{"compound": "MgSn7O8", "space_group": "I4mm", "method": "MACE-MPA-0+D3(BJ) (machine-learned potential)", "volume [Å^3/atom]": 18}
{"compound": "NiAs-type PtSb", "method": "PET-OMat-S (machine-learned potential)", "volume [Å^3/atom]": 21, "experimental value": "volume 20.20 Å³/atom (diffraction)"}
{"compound": "ordered AlP0.5As0.5", "space_group": "R3m", "system": "at 1 GPa", "method": "GFN1-xTB (tight binding)", "volume [Å^3/atom]": 21}
{"compound": "cubic antiperovskite Ca3SnO", "method": "SevenNet-l3i5 (machine-learned potential)", "volume [Å^3/atom]": 23, "experimental value": "volume 22.59 Å³/atom (diffraction)"}
{"compound": "Ru2Co2Cu3Al7", "space_group": "P4mm", "system": "at 9 GPa", "method": "DFT-PBE", "volume [Å^3/atom]": 12}
{"compound": "ZrMoS4", "space_group": "P-6m2", "system": "+1.5% uniaxial strain along [11-20]", "method": "DFT (LDA)", "volume [Å^3/atom]": 19}
{"compound": "TaCo3", "space_group": "R-3m", "system": "-1.2% biaxial strain in the (0001) plane", "method": "PET-OMAD-S (machine-learned potential)", "volume [Å^3/atom]": 11, "experimental value": "unstrained TaCo3 (R-3m): volume 12.21 Å³/atom (diffraction)"}
{"compound": "CdZnO2", "space_group": "P3m1", "method": "DFT-r2SCAN", "volume [Å^3/atom]": 14}
{"compound": "GaAs", "space_group": "P63/mmc", "system": "at 4 GPa", "method": "DFT-PBEsol", "volume [Å^3/atom]": 18, "experimental value": "GaAs (F-43m) at ambient pressure: volume 22.59 Å³/atom (diffraction)"}
{"compound": "ordered Ge0.25Si0.75", "space_group": "P-4m2", "method": "SevenNet-l3i5 (machine-learned potential)", "volume [Å^3/atom]": 21}
{"compound": "ordered Sc0.5Al0.25In0.25N", "space_group": "Imma", "system": "Imma order with 46% unlike pairs", "method": "DFT-PBEsol", "volume [Å^3/atom]": 11}
{"compound": "TiSi", "space_group": "Cmmm", "system": "-3% uniaxial strain along [001]", "method": "r²SCAN+rVV10", "volume [Å^3/atom]": 14}
{"compound": "CuSe", "space_group": "P4/nmm", "system": "-2.25% uniaxial strain along [100]", "method": "PBE+D3(BJ)", "volume [Å^3/atom]": 18, "experimental value": "unstrained CuSe (P63/mmc): volume 19.31 Å³/atom (diffraction)"}
{"compound": "ordered Ga0.5In0.5As0.5Sb0.5", "space_group": "R3m", "method": "SCAN", "volume [Å^3/atom]": 28}
{"compound": "Co2AgCu", "space_group": "P2/m", "system": "+2.25% biaxial strain in the (001) plane", "method": "EAM (force field)", "volume [Å^3/atom]": 13}
{"compound": "La5YO9", "space_group": "P3m1", "method": "MACE-MPA-0 (machine-learned potential)", "volume [Å^3/atom]": 16}
{"compound": "Cu2HgSiSe4", "space_group": "I-4", "system": "at 4 GPa", "method": "DFT-PBEsol", "volume [Å^3/atom]": 21}
{"compound": "Ti4CN3", "space_group": "Cmmm", "system": "+0.5% biaxial strain in the (100) plane", "method": "DFT-PBEsol", "volume [Å^3/atom]": 10}
{"compound": "SiC", "space_group": "Cm", "method": "DFT-PBE", "volume [Å^3/atom]": 11, "experimental value": "SiC (R3m): volume 10.35 Å³/atom (diffraction)"}
{"compound": "PbSb2O6-type SrSb2O6", "system": "-2.4% biaxial strain in the (0001) plane", "method": "DFT-PBE", "volume [Å^3/atom]": 15, "experimental value": "unstrained SrSb2O6 (P-31m): volume 14.35 Å³/atom (294 K, diffraction)"}
{"compound": "Sc6InSnC2", "space_group": "Fm-3m", "system": "-2% uniaxial strain along [110]", "method": "DFT-PBE", "volume [Å^3/atom]": 18}
{"compound": "AsSi2TaO8", "space_group": "I-4m2", "method": "MACE-MPA-0 (machine-learned potential)", "volume [Å^3/atom]": 11}
{"compound": "ScAuGa", "space_group": "P6_3mc", "system": "-0.8% biaxial strain in the (0001) plane", "method": "DFT-PBE", "volume [Å^3/atom]": 19}
{"compound": "TiSi3O8", "space_group": "P-4m2", "system": "-1% uniaxial strain along [001]", "method": "DFT-r2SCAN", "volume [Å^3/atom]": 19}
{"compound": "GeZrCSn", "space_group": "P3m1", "method": "DFT (LDA)", "volume [Å^3/atom]": 20}
{"compound": "TiCuAl", "space_group": "I4mm", "method": "RPBE", "volume [Å^3/atom]": 15}
{"compound": "3R-WSe2", "space_group": "R3m", "method": "GFN1-xTB (tight binding)", "volume [Å^3/atom]": 19, "experimental value": "WSe2 (P63/mmc): volume 20.15 Å³/atom (diffraction)"}
{"compound": "WSeS", "space_group": "P-6m2", "system": "+1.2% biaxial strain in the (0001) plane", "method": "PBE+D3(BJ)", "volume [Å^3/atom]": 19}
{"compound": "TiTaMo6", "space_group": "P4/mmm", "method": "rSCAN", "volume [Å^3/atom]": 16}
{"compound": "ordered Ge0.375Si0.625", "space_group": "Pm", "method": "PET-OMAD-S (machine-learned potential)", "volume [Å^3/atom]": 21}
{"compound": "Ge3Si3N8", "space_group": "Pm", "system": "-1% biaxial strain in the (100) plane", "method": "DFT-PBEsol", "volume [Å^3/atom]": 11}
{"compound": "Mo4S3Se4Te", "space_group": "Pm", "method": "GFN1-xTB (tight binding)", "remark": "doubtful: it relaxed to a cell whose proportions differ from the given one's by over 8%", "volume [Å^3/atom]": 19}